First-principles data

According to r²SCAN+rVV10, Fe5Nb2O12 [R3] has a V/N of 10.9 Å^3/atom. According to r²SCAN+U, TiFeLiO4 [Imma] has a V/N of 10.6 Å^3/atom. According to HSE06+D3, W2O3I4 [C2/m] has a V/N of 26.0 Å^3/atom. According to r²SCAN+rVV10, CoK2As2 [Cmcm] has a V/N of 25.1 Å^3/atom. According to r²SCAN+rVV10, TcCu2O3 [C2/m] has a V/N of 11.9 Å^3/atom. At the r²SCAN+U level, InBiO3 [R3c] shows a V/N of 14.5 Å^3/atom. In experiments on InBiO3 (Pna21), the volume is 13.99 Å³/atom (diffraction). According to HSE, LiLuWO5 [P21/c] has a V/N of 12.3 Å^3/atom. According to r²SCAN+D4, C5H8O4Se2 [P1] has a V/N of 12.0 Å^3/atom.